chalcopyrite AgAlS$_2$, sheared by +4.5% between the [110] and [001] axes by PBEsol+D3(BJ) -> calculated E$_g$ (direct) 1.806 eV; vs measured: unstrained AgAlS2 (chalcopyrite, I-42d): band gap = 3.13 eV
perovskite CdTiO$_3$ (Pnma), uniaxially strained by +1.6% along [001] by DFT-HSE06 -> calculated E$_g$ (direct) 3.674 eV, median photon energy of the optical transitions 6.868 eV; vs measured: unstrained CdTiO3 (Pnma): band gap = 2.8 eV (powder, diffuse reflectance)